* Sc₂Ge₂Te₅ [No. 164]: rev-vdW-DF2 volume per atom 28.5 Å³/atom
* WNb3 [R-3m]: PET-OMAD-S (machine-learned potential) B_0 178 GPa
* K₂TaVO₆ [No. 123]: PBE B_0 178 GPa
* Mo₃WS₈, 2D sheet, biaxially strained in plane by +3.2%: PBE mean nearest-neighbour (NN) spacing 2.434 Å, out-of-plane distance between the outermost atoms 3.065 Å, minimum first-shell distance around Mo 2.434 Å, distance from molybdenum to the furthest atom in its first coordination sphere 2.443 Å
* Ni5Ga3 [Cmmm], +1% uniaxial strain along [100]: revPBE electronic DOS in a window of about ±0.2 eV centered on the Fermi energy 0.482 states/eV per atom
* GaAl₂N₃ [No. 156], uniaxial [0001] strain of +1%: PBEsol volume per atom 10.8 Å³/atom
* Ag₄FCl₃ [No. 123], -1% isotropic strain within the (110) plane: PBE+D3(BJ) electron band mass 0.29 m_0
* InN [F-43m], -1% uniaxial strain along [111]: GFN1-xTB (tight binding) volume per atom 17.3 Å³/atom [measured: unstrained InN (P63mc): volume 15.39 Å³/atom (diffraction)]
* PdAu₇ [No. 65]: PBE (remark: doubtful: it includes the strain energy of another functional's geometry) E_f -0.03 eV atom⁻¹
* ZnGeO₂ [No. 129]: r²SCAN (remark: doubtful: it includes the strain energy of another functional's geometry) E_f -1.10 eV atom⁻¹
* CdSn2ZnO4 [P4mm], at 2 GPa: PBE+D3(BJ) computed min. direct gap 1.323 eV
* BaNbS₃ [No. 194]: PBEsol electronic DOS in a window of about ±0.2 eV centered on the Fermi energy 0.332 states/eV per atom, G_VRH 15.39 GPa, E_Hill 42.30 GPa, stiffness matrix element C11 89.21 GPa, stiffness matrix element C12 38.21 GPa, stiffness matrix element C13 25.14 GPa
* RuCuAl [No. 216]: vdW-DF2 (remark: without LO-TO splitting) ω_max(Γ) 250 cm^-1
* VCoB₂ [No. 119], in the unit cell of MnCoB₂: PBEsol electronic DOS in a window of about ±0.2 eV centered on the Fermi energy 0.457 states/eV per atom
* HfZr₂TiO₈ [No. 21], +1% isotropic strain within the (001) plane: HSE06 computed E_g 4.59 eV
* Pb₅Cl₂Br₈ [No. 85], in the unit cell of Ba₅Cl₂Br₈: HSE06@PBE computed min. direct gap 3.578 eV
* MoNb₂CN₂ [No. 187]: MACE-MPA-0 (machine-learned potential) volume per atom 10.9 Å³/atom
* InGaSe₃, 2D sheet: LDA computed min. direct gap 0.357 eV
* MgAl₂SnO₆ [No. 155]: r²SCAN lattice parameter a 5.089 Å, c 12.74 Å, crystal density 5.110 g cm⁻³, mean nearest-neighbour (NN) spacing 1.907 Å, minimum first-shell distance around Al 1.861 Å, distance from aluminum to the furthest atom in its first coordination sphere 1.941 Å
* SnSi7C8 [R3m], +1% biaxial strain in the (0001) plane, other dimensions held: GFN1-xTB (tight binding) m_h* (harmonic average over directions) 3.080 m_0
* Mo4Se7Te [Pm], +4.5% biaxial strain in the (001) plane: PBE+D3(BJ) E(ε) − E(0) 48.21 meV/atom, direction-averaged in-plane stress σ_ip (positive for tension) 8.086 GPa
* CuPt-type Ga₂AsSb, in the unit cell of Al₂AsSb: LAK (remark: doubtful) electronic DOS in a window of about ±0.2 eV centered on the Fermi energy 0.008 states/eV per atom
* Na₄H₃F [No. 123], applied [110]–[001] shear of +2.25%: SevenNet-l3i5 (machine-learned potential) E(ε) − E(0) 0.412 meV/atom, shear stress σ_s 0.423 GPa
* Sr2Cu3O4Br2 [I4/mmm], -0.5% uniaxial strain along [001]: PBEsol computed E_g 0.00 eV